Simulation summary

Formula  Symmetry  Theory  Result  observed
intermetallic HfZnAl  P63/mmc  r2SCAN  plasma frequency 4.47 eV; square root of the mean-square Fermi velocity 6.65 ×10⁵ m/s; electrical resistivity times electron MFP 17.1 ×10⁻¹⁶ Ω m²; ωp,min 3.26 eV; maximum plasma frequency 6.21 eV; figure of merit ρλ along the optimal transport axis 9.95 ×10⁻¹⁶ Ω m²  -
intermetallic La8RuRhPt2  P2/m  r2SCAN  plasma frequency 2.49 eV; square root of the mean-square Fermi velocity 3.17 ×10⁵ m/s; electrical resistivity times electron MFP 26.8 ×10⁻¹⁶ Ω m²; ωp,min 2.08 eV; maximum plasma frequency 3.05 eV; figure of merit ρλ along the optimal transport axis 18.2 ×10⁻¹⁶ Ω m²  -
MnCo3Pt12  P4/mmm  r2SCAN  plasma frequency 5.60 eV; square root of the mean-square Fermi velocity 4.74 ×10⁵ m/s; electrical resistivity times electron MFP 8.46 ×10⁻¹⁶ Ω m²; ωp,min 5.28 eV; maximum plasma frequency 5.75 eV; figure of merit ρλ along the optimal transport axis 8.03 ×10⁻¹⁶ Ω m²  -
intermetallic Ta5Nb2Ni6  R-3m  r2SCAN  plasma frequency 2.64 eV; square root of the mean-square Fermi velocity 1.85 ×10⁵ m/s; electrical resistivity times electron MFP 14.5 ×10⁻¹⁶ Ω m²; ωp,min 2.51 eV; maximum plasma frequency 2.87 eV; figure of merit ρλ along the optimal transport axis 12.7 ×10⁻¹⁶ Ω m²  -
intermetallic Cu2Au5Al  Pbam  r2SCAN  plasma frequency 6.84 eV; square root of the mean-square Fermi velocity 10.1 ×10⁵ m/s; electrical resistivity times electron MFP 11.1 ×10⁻¹⁶ Ω m²; ωp,min 6.70 eV; maximum plasma frequency 7.12 eV; figure of merit ρλ along the optimal transport axis 10.5 ×10⁻¹⁶ Ω m²  -
intermetallic Au2AlSn  P21/m  r2SCAN  plasma frequency 6.28 eV; square root of the mean-square Fermi velocity 9.77 ×10⁵ m/s; electrical resistivity times electron MFP 13.2 ×10⁻¹⁶ Ω m²; ωp,min 5.51 eV; maximum plasma frequency 6.86 eV; figure of merit ρλ along the optimal transport axis 11.7 ×10⁻¹⁶ Ω m²  -
intermetallic FeCo2Pt  I4/mmm  r2SCAN  plasma frequency 6.27 eV; square root of the mean-square Fermi velocity 5.09 ×10⁵ m/s; electrical resistivity times electron MFP 8.22 ×10⁻¹⁶ Ω m²; ωp,min 6.07 eV; maximum plasma frequency 6.64 eV; figure of merit ρλ along the optimal transport axis 7.06 ×10⁻¹⁶ Ω m²  -
intermetallic Mg5Rh6Ga  Immm  r2SCAN  plasma frequency 5.89 eV; square root of the mean-square Fermi velocity 6.78 ×10⁵ m/s; electrical resistivity times electron MFP 9.94 ×10⁻¹⁶ Ω m²; ωp,min 5.69 eV; maximum plasma frequency 6.00 eV; figure of merit ρλ along the optimal transport axis 9.61 ×10⁻¹⁶ Ω m²  -
intermetallic Ca3Ag7Al2  R-3m  r2SCAN  plasma frequency 4.27 eV; square root of the mean-square Fermi velocity 6.07 ×10⁵ m/s; electrical resistivity times electron MFP 18.0 ×10⁻¹⁶ Ω m²; ωp,min 3.93 eV; maximum plasma frequency 4.87 eV; figure of merit ρλ along the optimal transport axis 14.5 ×10⁻¹⁶ Ω m²  -
intermetallic Sr12RhPd6  R-3  r2SCAN  plasma frequency 1.75 eV; square root of the mean-square Fermi velocity 2.84 ×10⁵ m/s; electrical resistivity times electron MFP 50.4 ×10⁻¹⁶ Ω m²; ωp,min 1.72 eV; maximum plasma frequency 1.76 eV; figure of merit ρλ along the optimal transport axis 49.4 ×10⁻¹⁶ Ω m²  -
rocksalt VN  -  r2SCAN  plasma frequency 5.29 eV; square root of the mean-square Fermi velocity 3.40 ×10⁵ m/s; electrical resistivity times electron MFP 6.46 ×10⁻¹⁶ Ω m²  VN (Fm-3m): plasma energy = 8.04 eV (film, 295 K, Drude-Lorentz fit to published optical spectra)
intermetallic CaLa4Ru  P21/m  r2SCAN  plasma frequency 2.13 eV; square root of the mean-square Fermi velocity 2.37 ×10⁵ m/s; electrical resistivity times electron MFP 27.5 ×10⁻¹⁶ Ω m²; ωp,min 1.85 eV; maximum plasma frequency 2.44 eV; figure of merit ρλ along the optimal transport axis 22.0 ×10⁻¹⁶ Ω m²  -
ordered In0.875Al0.125  Fm-3m  r2SCAN  plasma frequency 10.48 eV; square root of the mean-square Fermi velocity 15.3 ×10⁵ m/s; electrical resistivity times electron MFP 7.30 ×10⁻¹⁶ Ω m²  -
Ca2ScHfAs4 (calcium scandium hafnium arsenide)  P2/m  r2SCAN  plasma frequency 3.06 eV; square root of the mean-square Fermi velocity 5.49 ×10⁵ m/s; electrical resistivity times electron MFP 30.5 ×10⁻¹⁶ Ω m²; ωp,min 2.33 eV; maximum plasma frequency 3.40 eV; figure of merit ρλ along the optimal transport axis 25.0 ×10⁻¹⁶ Ω m²  -
Y2Cu3Al  P63/mmc  r2SCAN  plasma frequency 3.92 eV; square root of the mean-square Fermi velocity 4.62 ×10⁵ m/s; electrical resistivity times electron MFP 15.6 ×10⁻¹⁶ Ω m²; ωp,min 3.82 eV; maximum plasma frequency 3.96 eV; figure of merit ρλ along the optimal transport axis 15.5 ×10⁻¹⁶ Ω m²  -
Y2Pt6Ge (yttrium platinum germanide)  P-3m1  r2SCAN  plasma frequency 3.69 eV; square root of the mean-square Fermi velocity 5.15 ×10⁵ m/s; electrical resistivity times electron MFP 20.3 ×10⁻¹⁶ Ω m²; ωp,min 3.47 eV; maximum plasma frequency 4.10 eV; figure of merit ρλ along the optimal transport axis 15.9 ×10⁻¹⁶ Ω m²  -
La5PdAg4  P4/mmm  r2SCAN  plasma frequency 4.49 eV; square root of the mean-square Fermi velocity 4.87 ×10⁵ m/s; electrical resistivity times electron MFP 12.7 ×10⁻¹⁶ Ω m²; ωp,min 4.17 eV; maximum plasma frequency 4.65 eV; figure of merit ρλ along the optimal transport axis 11.6 ×10⁻¹⁶ Ω m²  -
Ca2Pd3P3 (calcium palladium phosphide)  Immm  r2SCAN  plasma frequency 3.10 eV; square root of the mean-square Fermi velocity 5.18 ×10⁵ m/s; electrical resistivity times electron MFP 27.8 ×10⁻¹⁶ Ω m²; ωp,min 1.89 eV; maximum plasma frequency 3.63 eV; figure of merit ρλ along the optimal transport axis 20.4 ×10⁻¹⁶ Ω m²  -
La2PtS (lanthanum platinum sulfide)  R-3m  r²SCAN+rVV10  plasma frequency 2.62 eV; square root of the mean-square Fermi velocity 3.62 ×10⁵ m/s; electrical resistivity times electron MFP 28.2 ×10⁻¹⁶ Ω m²; ωp,min 1.89 eV; maximum plasma frequency 2.91 eV; figure of merit ρλ along the optimal transport axis 23.1 ×10⁻¹⁶ Ω m²  -
W2Mo5  R-3m  r2SCAN  plasma frequency 7.49 eV; square root of the mean-square Fermi velocity 8.32 ×10⁵ m/s; electrical resistivity times electron MFP 7.78 ×10⁻¹⁶ Ω m²; ωp,min 7.48 eV; maximum plasma frequency 7.50 eV; figure of merit ρλ along the optimal transport axis 7.59 ×10⁻¹⁶ Ω m²  -
intermetallic ZrRhIrZn  F-43m  r2SCAN  plasma frequency 2.58 eV; square root of the mean-square Fermi velocity 6.01 ×10⁵ m/s; electrical resistivity times electron MFP 47.4 ×10⁻¹⁶ Ω m²  -
BaLaPt4Ge4 (barium lanthanum platinum germanide)  Pm  r2SCAN  plasma frequency 4.23 eV; square root of the mean-square Fermi velocity 5.37 ×10⁵ m/s; electrical resistivity times electron MFP 15.5 ×10⁻¹⁶ Ω m²; ωp,min 2.30 eV; maximum plasma frequency 5.09 eV; figure of merit ρλ along the optimal transport axis 10.9 ×10⁻¹⁶ Ω m²  -
Mn8Ga4CN3  P-3m1  r2SCAN  plasma frequency 2.27 eV; square root of the mean-square Fermi velocity 2.32 ×10⁵ m/s; electrical resistivity times electron MFP 24.6 ×10⁻¹⁶ Ω m²; ωp,min 1.50 eV; maximum plasma frequency 2.56 eV; figure of merit ρλ along the optimal transport axis 19.7 ×10⁻¹⁶ Ω m²  -
intermetallic Zr6Ru5Al7  P63/mcm  r2SCAN  plasma frequency 1.59 eV; square root of the mean-square Fermi velocity 1.54 ×10⁵ m/s; electrical resistivity times electron MFP 33.9 ×10⁻¹⁶ Ω m²; ωp,min 1.50 eV; maximum plasma frequency 1.74 eV; figure of merit ρλ along the optimal transport axis 27.8 ×10⁻¹⁶ Ω m²  -
LaNiGa2  R-3m  r2SCAN  plasma frequency 4.06 eV; square root of the mean-square Fermi velocity 4.65 ×10⁵ m/s; electrical resistivity times electron MFP 15.0 ×10⁻¹⁶ Ω m²; ωp,min 2.59 eV; maximum plasma frequency 4.62 eV; figure of merit ρλ along the optimal transport axis 12.2 ×10⁻¹⁶ Ω m²  -
intermetallic TaCo3  R-3m  r2SCAN  plasma frequency 2.79 eV; square root of the mean-square Fermi velocity 2.15 ×10⁵ m/s; electrical resistivity times electron MFP 18.1 ×10⁻¹⁶ Ω m²; ωp,min 2.55 eV; maximum plasma frequency 2.90 eV; figure of merit ρλ along the optimal transport axis 17.4 ×10⁻¹⁶ Ω m²  -
Sc6Se2S  P21/c  r2SCAN  plasma frequency 1.68 eV; square root of the mean-square Fermi velocity 1.81 ×10⁵ m/s; electrical resistivity times electron MFP 34.7 ×10⁻¹⁶ Ω m²; ωp,min 1.58 eV; maximum plasma frequency 1.82 eV; figure of merit ρλ along the optimal transport axis 30.1 ×10⁻¹⁶ Ω m²  -
Mg2Pd8As (magnesium palladium arsenide)  P4/mmm  r2SCAN  plasma frequency 4.54 eV; square root of the mean-square Fermi velocity 5.22 ×10⁵ m/s; electrical resistivity times electron MFP 13.9 ×10⁻¹⁶ Ω m²; ωp,min 4.44 eV; maximum plasma frequency 4.59 eV; figure of merit ρλ along the optimal transport axis 13.7 ×10⁻¹⁶ Ω m²  -
intermetallic CaIn7  Fm-3m  r2SCAN  plasma frequency 7.54 eV; square root of the mean-square Fermi velocity 10.6 ×10⁵ m/s; electrical resistivity times electron MFP 9.73 ×10⁻¹⁶ Ω m²  -
LaZrS3 (lanthanum zirconium sulfide)  Pnma  r2SCAN  plasma frequency 1.44 eV; square root of the mean-square Fermi velocity 2.48 ×10⁵ m/s; electrical resistivity times electron MFP 68.3 ×10⁻¹⁶ Ω m²; ωp,min 0.35 eV; maximum plasma frequency 2.09 eV; figure of merit ρλ along the optimal transport axis 32.3 ×10⁻¹⁶ Ω m²  -
NbRhIn  P63/mmc  r2SCAN  plasma frequency 4.63 eV; square root of the mean-square Fermi velocity 5.83 ×10⁵ m/s; electrical resistivity times electron MFP 14.3 ×10⁻¹⁶ Ω m²; ωp,min 3.60 eV; maximum plasma frequency 6.19 eV; figure of merit ρλ along the optimal transport axis 10.1 ×10⁻¹⁶ Ω m²  -
HfBeSi  P63/mmc  r2SCAN  plasma frequency 2.80 eV; square root of the mean-square Fermi velocity 6.11 ×10⁵ m/s; electrical resistivity times electron MFP 41.0 ×10⁻¹⁶ Ω m²; ωp,min 2.79 eV; maximum plasma frequency 2.81 eV; figure of merit ρλ along the optimal transport axis 40.1 ×10⁻¹⁶ Ω m²  -